Cs2I3Rb (space group I4/mmm, tetragonal); r2SCAN meta-GGA; energy of formation -1.75 eV per atom
SrGa2Se4 (strontium selenogallate) (space group Cccm, orthorhombic); DFT (PBE); volume 27.9 Å³ per atom
MgRbSb (space group P4/nmm, tetragonal); r2SCAN+rVV10; volume 33.4 Å³ per atom
D03 triiron aluminide; r2SCAN meta-GGA; net moment 1.86 μB per atom [experiment: saturation moment per atom = 1.3 μB]
Bi2Cd3O6 (space group P-1); HSE06 hybrid DFT; theoretical band gap 2.48 eV
Ba2BiCaO6 (space group Fm-3m, cubic); r2SCAN meta-GGA; volume 16.2 Å³ per atom
AgN2P (space group I-42d, tetragonal); r2SCAN+rVV10; energy of formation -0.23 eV per atom
AlBaGeH (space group P3m1, trigonal); r2SCAN meta-GGA; volume 21.5 Å³ per atom [experiment: volume = 21.32 Å³/atom (300 K, diffraction)]
Rb4Au5 (space group R-3m); r2SCAN meta-GGA; energy of formation -0.31 eV per atom
inverse spinel ferrous orthotitanate (space group Imma, orthorhombic); r2SCAN meta-GGA; energy of formation -2.15 eV per atom [experiment: Fe2TiO4 (alloy, Fd-3m): formation enthalpy = -1491 kJ/mol (298.15 K, assessed from experimental phase-equilibrium data)]
MnPO4 (manganese(III) orthophosphate) (space group C2/c, monoclinic); r2SCAN meta-GGA; density 3.78 g/cm³; energy above competing phases -46 meV/atom; cohesive energy 5.29 eV/atom [experiment: MnPO4 (purpurite, Pnma): density = 3.4 g/cm³]
K4AgF5 (space group Immm); HSE06 hybrid DFT; theoretical band gap 4.49 eV
BMgRu6Zr (space group F-43m, cubic); r2SCAN meta-GGA; theoretical band gap 0.00 eV
CeMgSi2Te6 (space group R3); r2SCAN meta-GGA; volume 33.7 Å³ per atom
PbCl2-type ytterbium(II) hydride; DFT (PBE); volume 11.2 Å³ per atom [experiment: volume = 11.78 Å³/atom (diffraction)]
EuS4Sr3 (space group Pm-3m, cubic); DFT (PBE); net moment 0.88 μB per atom
Ca2O8Zr3 (space group R-3m, rhombohedral); r2SCAN meta-GGA; net moment 0.00 μB per atom
RbS5SbY2 (space group P21/c, monoclinic); r2SCAN meta-GGA; theoretical band gap 2.01 eV
Fe2NiO6Ti (space group R3, rhombohedral); DFT (PBE); density 5.11 g/cm³; energy above competing phases 88 meV/atom; cohesive energy 5.49 eV/atom
BeSiYb (space group P63/mmc, hexagonal); DFT (PBE); density 6.61 g/cm³; energy above competing phases 1 meV/atom; cohesive energy 3.78 eV/atom; states at Fermi level 1.06 per eV per atom
CoF3 (cobaltic fluoride) (space group Pbam, orthorhombic); r2SCAN+U fit to orders, Monte Carlo; Néel temperature by the fit to orders 531 K [experiment: CoF3 (R-3c): Néel temperature = 460 K (Mössbauer spectroscopy)]
ZrI2 (zirconium(II) iodide) (space group P-1, triclinic); r2SCAN+D3; net moment 0.00 μB per atom
CaAl2S4 (calcium thioaluminate) (space group I-4, tetragonal); r2SCAN meta-GGA; energy of formation -1.59 eV per atom
Fe4MnSi2Ti (space group P4/mmm, tetragonal); DFT (PBE); net moment 0.38 μB per atom
Rb7Ni2F11 (space group I4/mmm); r2SCAN+U; largest atomic moment 1.74 μB; magnetisation 0.00 T; lead of parallel spins over the best other order -55 meV per magnetic atom
MoO6Sr2Zn (space group P21/c, monoclinic), ion: Sr, by: vacancy, directions: 1; r2SCAN+U (on a learned potential's structures, which DFT didn't relax again where its forces were small, with any size correction from that potential's own relaxations); migration barrier for Sr by vacancies 2.93 eV
LiSbSr (space group Pnma, orthorhombic); r2SCAN+D3; volume 26.9 Å³ per atom [experiment: volume = 27.29 Å³/atom (diffraction)]
cubic Laves phase CeNi2; r2SCAN meta-GGA; density 9.46 g/cm³; energy above competing phases 35 meV/atom; cohesive energy 4.74 eV/atom; states at Fermi level 1.44 per eV per atom
HfW2O8 (hafnium tungstate) (space group P-3m1, trigonal); HSE06 hybrid DFT; net moment 0.00 μB per atom
Ag6Se8Sn5 (space group P3m1, trigonal); DFT (PBE); energy of formation -0.23 eV per atom
CrNbO6V (space group Pc, monoclinic); r2SCAN+U; net moment 0.44 μB per atom
FISn (space group Pnma, orthorhombic); r2SCAN+rVV10; volume 26.9 Å³ per atom